Task: estimate the SevenNet-l3i5 (machine-learned potential) result for gamma-Si3N4.
Answer: volume 8.4 Å³/atom
As measured, Si3N4 (P63/m) has a volume of 10.40 Å³/atom (295 K, diffraction).

Q: What does optB88-vdW give for ScB2As3 [P-6m2, No. 187]?
A: The volume is 17.6 Å³/atom.

Task: estimate the PET-OMat-S (machine-learned potential) result for VCuBr2F [P2/m, No. 10].
Answer: volume 21.5 Å³/atom

Q: What does MACE-MPA-0 (machine-learned potential) give for La2CuVO6 [P4/mmm, No. 123]?
A: The volume is 12.1 Å³/atom.

Q: What does DFT-LDA give for ScPb2NbO6 [Pmm2, No. 25]?
A: The volume is 13.2 Å³/atom.

Q: What does PET-OMat-S (machine-learned potential) give for Sm2O2Te [I4/mmm, No. 139]?
A: The volume is 20.6 Å³/atom.
Measurements on it find a volume of 20.23 Å³/atom (diffraction).

Q: What does PBEsol+U give for Hg2SSe [P3m1, No. 156]?
A: The volume is 27.2 Å³/atom.

Task: estimate the PBE+D3(BJ) result for Ti2CS2 [I4/mmm, No. 139] ((001) plane strained biaxially by -0.5%).
Answer: volume 16.5 Å³/atom

Q: What does GGA-PBEsol give for Nb6AlAs [Pm-3, No. 200]?
A: The volume is 16.7 Å³/atom.

Q: What does PET-MAD-S 1.6 (machine-learned potential) give for KTlTe [Pnma, No. 62]?
A: The volume is 37.9 Å³/atom.

Task: estimate the GGA-PBEsol result for SrGa3 [Pm-3m, No. 221].
Answer: volume 21.7 Å³/atom

Task: estimate the MACE-MPA-0 (machine-learned potential) result for Ta5Hf3C8 [R-3m].
Answer: volume 11.6 Å³/atom

Task: estimate the rigid-ion Morse (force field) result for TiSiO4 [F-43m, No. 216].
Answer: volume 20.0 Å³/atom

Task: estimate the GGA-PBEsol result for Ti3InN4 [Pm-3m, No. 221].
Answer: volume 10.2 Å³/atom

Q: What does DFT-LDA give for GeBi2Sb2Te7 [P3m1]?
A: The volume is 30.7 Å³/atom.

Q: What does SevenNet-0 (machine-learned potential) give for zinc-blende GaAs (uniaxial strain ε = +1% along [110])?
A: The volume is 23.9 Å³/atom.
Measurements on unstrained GaAs (F-43m) find a volume of 22.59 Å³/atom (diffraction).